Simulation summary

LDA predicts that ordered BiSbSe$_{0.5}$S$_{1.5}$Te (Pm, monoclinic) has an E$_f$ of -0.22 eV/atom.
LDA gives Ba$_2$SrHf$_3$O$_9$ (Cmmm, orthorhombic) (remark: doubtful: it includes the strain energy of another functional's geometry) an E$_f$ of -3.70 eV/atom.
PBE+D3(BJ) predicts that a sheet of Sb2SeTe2 (R3m) (1 layer) has an E$_f$ of -0.07 eV/atom.
PBE+D3(BJ) predicts that InGaS2 (P-6m2) has an E$_f$ of -0.64 eV/atom.
vdW-DF-cx gives ZrSnSe4 (C2/m) (remark: doubtful: it includes the strain energy of another functional's geometry) an E$_f$ of -0.81 eV/atom.
r2SCAN+D3(BJ)-ATM predicts that Sc$_3$RuC$_4$ (Immm, orthorhombic) (remark: doubtful: it includes the strain energy of another functional's geometry) has an E$_f$ of -0.67 eV/atom.
LDA predicts that ordered LiBa$_{0.5}$Sr$_{0.5}$F$_3$ (P4/mmm, tetragonal) (remark: doubtful: it includes the strain energy of another functional's geometry) has an E$_f$ of -3.89 eV/atom.
PBE predicts that beta-Li$_3$PO$_4$ (Pmn2$_1$, orthorhombic) (remark: doubtful: it includes the strain energy of another functional's geometry) has an E$_f$ of -2.41 eV/atom. In the lab, Li3PO4 (Pmn21) shows a formation enthalpy of -2096 kJ/mol (powder, 298.15 K, evaluated thermochemical data).
vdW-DF-cx predicts that Cd4Te3Se (P-43m) has an E$_f$ of -0.30 eV/atom.
PBE predicts that a two-dimensional (2D) nanosheet of FeCl$_3$ (remark: not the ground state) has an E$_f$ of -0.73 eV/atom.
PBEsol predicts that Zr$_3$V (Fm$\bar{3}$m, cubic) (remark: doubtful: it includes the strain energy of another functional's geometry) has an E$_f$ of 0.20 eV/atom.
MACE-MPA-0 (machine-learned potential) predicts that ordered In$_{0.5}$Al$_{0.25}$Ga$_{0.25}$P (Cm, monoclinic) has an E$_f$ of -0.35 eV/atom.
revPBE predicts that ordered Sn$_{0.2}$Si$_{0.8}$C (Imm2, orthorhombic) (remark: doubtful: it includes the strain energy of another functional's geometry) has an E$_f$ of 0.05 eV/atom.
SevenNet-l3i5 (machine-learned potential) predicts that ordered TaAs$_{0.5}$P$_{0.5}$ (P$\bar{6}$m2, hexagonal) has an E$_f$ of -0.73 eV/atom.
r2SCAN predicts that ScTaPb$_2$Ge$_2$ (C2, monoclinic) (remark: doubtful: it includes the strain energy of another functional's geometry) has an E$_f$ of 0.01 eV/atom.
MACE-MPA-0+D3(BJ) (machine-learned potential) gives monoclinic AlGaO3 (C2/m) an E$_f$ of -2.64 eV/atom.
PBE gives ordered Ga$_{1.5}$Al$_{0.5}$AsBi (Cm, monoclinic) an E$_f$ of -0.15 eV/atom.
PET-OMat-S (machine-learned potential) predicts that ordered Sc$_{0.6}$In$_{0.2}$Al$_{0.2}$N (Imm2, orthorhombic) has an E$_f$ of -1.29 eV/atom.
SevenNet-l3i5 (machine-learned potential) gives ordered Hg$_{0.5}$Zn$_{0.25}$Cd$_{0.25}$Te (I$\bar{4}$2m, tetragonal) an E$_f$ of -0.32 eV/atom.
optB88-vdW predicts that SrCaZnN2 (Cmcm) has an E$_f$ of -0.86 eV/atom.
LDA predicts that ordered Mg$_{0.75}$Zn$_{0.25}$Se$_{0.75}$Te$_{0.25}$ (P1, triclinic) has an E$_f$ of -0.99 eV/atom.
PBEsol predicts that CuPt-ordered InGaSb2 (R3m) has an E$_f$ of -0.08 eV/atom.
vdW-DF-cx predicts that Hf$_2$Ti$_2$VN$_5$ (Imm2, orthorhombic) (remark: doubtful: it includes the strain energy of another functional's geometry) has an E$_f$ of -1.80 eV/atom.
PBEsol predicts that ilmenite CdSnO$_3$ has an E$_f$ of -1.50 eV/atom.